Zr6Ti4CuAg (I4/mmm, tetragonal) | MACE-MPA-0 (machine-learned potential) | transverse speed of sound in a polycrystal: 2.189 km/s | elastic Debye temperature: 271.3 K
RbSnH (P21/m, monoclinic), constrained to the KSnH lattice | rSCAN | theoretical band gap: 0.8 eV
zircon-type ZrSiO4, ε_biax = +3% in the (110) plane | DFT-PBEsol (remark: without LO-TO splitting) | highest zone-center phonon: 950 cm-1 [measured: unstrained ZrSiO4 (zircon, tetragonal, I41/amd): highest zone-centre phonon 1008 cm⁻¹ (Raman spectroscopy)]
LaCuSb (P63/mmc, hexagonal) | optB88-vdW | volume: 25 Å³/atom
V2MoW (Pmmm, orthorhombic) | DFT-HSE06 | volume: 14 Å³/atom
Cu7Ge (Fm-3m, cubic), shear strain of +2.25% between the [110] and [001] directions | MS2 | theoretical band gap: 0.0 eV
Zn3Al (P-1, triclinic) | HISS | volume: 15 Å³/atom
Sc4HfTiIr6 (C2/m, monoclinic), ε_biax = +0.5% in the (100) plane | DFT-HSE06 | theoretical band gap: 0.0 eV
BaZrS3 (R-3c, rhombohedral) | DFT-r2SCAN | volume: 25 Å³/atom
Mg5PdSn (P4/mmm, tetragonal) | SG4 | volume: 21 Å³/atom
ZrCuGa5 (P4/mmm, tetragonal) | DFT-r2SCAN | density of states within about 0.2 eV of the Fermi level: 0.343 states/eV per atom
La2InGa3Al4 (Amm2) | DFT-PBEsol (remark: without LO-TO splitting) | highest zone-center phonon: 293 cm-1
Cu2SiTe3 (Cm, monoclinic) | DFT-r2SCAN | density of states within about 0.4 eV of the Fermi level: 0.155 states/eV per atom | highest zone-centre vibration of the computed cell: 355.6 cm⁻¹
GaAlPAs (R3m, rhombohedral), -2% uniaxial deformation along [0001] | DFT-HSE06 | theoretical band gap: 2.0 eV
ZrPd3 (Pm-3m, cubic) | optPBE-vdW | density of states within about 0.2 eV of the Fermi level: 0.464 states/eV per atom | mean Fermi velocity: 2.381 10⁵ m/s
Sr2TaNbO7 (Cm, monoclinic) | DFT-r2SCAN (remark: without LO-TO splitting) | highest zone-center phonon: 879 cm-1
SrZnOTe (P63mc, hexagonal) | DFT (LDA) | theoretical band gap: 1.7 eV
Sr2HfS4 (I4/mmm, tetragonal) | DFT-r2SCAN | hole mass (harmonic mean over directions): 0.797 m_e
Ag3ZrF7 (Cm, monoclinic), constrained to the Ag3TiF7 lattice | DFT-PBEsol (remark: without LO-TO splitting) | highest zone-center phonon: 553 cm-1
Mg2SeI2 (P-3m1, trigonal) | HSE06+D3(BJ) | theoretical band gap: 3.4 eV
Y2Ni2Te (P-6m2, hexagonal), ε_biax = -1% in the (0001) plane | DFT-HSE06 | density of states within about 0.2 eV of the Fermi level: 0.752 states/eV per atom | energy relative to the unstrained cell: 2.001 meV/atom | mean in-plane stress, positive in tension: -0.850 GPa
Y2SeH4 (R-3m, rhombohedral) | DFT-HSE06 | lowest optical phonon at the zone centre (negative if imaginary): 112.4 cm⁻¹
SiO2 (C2221, orthorhombic) | DFT (LDA) | mean electronic relative permittivity: 2.237 | long-wavelength refractive index (mean over directions): 1.496 [measured: SiO2 (phase not stated): electronic permittivity 2.3 (from n squared), refractive index 1.55 (average index)]
Cd4ZnSe2Te3 (R3m) | DFT-r2SCAN | formation energy: -0.6 eV/atom
HgGePAs (I212121) | M06-SX | theoretical smallest direct gap: 0.374 eV
CsCl-type LaZn (Pm-3m) | DFT-r2SCAN | volume: 26 Å³/atom [measured: volume 26.37 Å³/atom (diffraction)]
InAlAsSb (Pmm2), +2.4% uniaxial strain along [010] | HISS+SOC | theoretical band gap: 1.0 eV
RbMg4P2Sb (P4/mmm, tetragonal), constrained to the RbMg4P2As lattice | DFT-r2SCAN | mean distance to the nearest neighbour: 2.718 Å | mean distance from the Sb site to its 8 nearest neighbours: 2.872 Å
Ga3N2As (P3m1, trigonal), +2% biaxial (10-10) strain at constant perpendicular cell length | DFT-r2SCAN | lowest optical phonon at the zone centre (negative if imaginary): 49.21 cm⁻¹
LaAuZn3 (I4mm, tetragonal) | r2SCAN+SOC | formation energy: -0.5 eV/atom
SrMg2Pb2 (I4/mmm, tetragonal) | PET-MAD-S 1.6 (machine-learned potential) | shear modulus (Hill average): 5.60 GPa | Young's modulus (Hill average): 15.91 GPa | elastic constant C11: 38.89 GPa | elastic constant C12: 31.56 GPa | elastic constant C13: 28.15 GPa | elastic constant C33: 47.82 GPa
Ti3WCN3 (P4/mmm, tetragonal) | DFT-r2SCAN | density of states within about 0.2 eV of the Fermi level: 0.437 states/eV per atom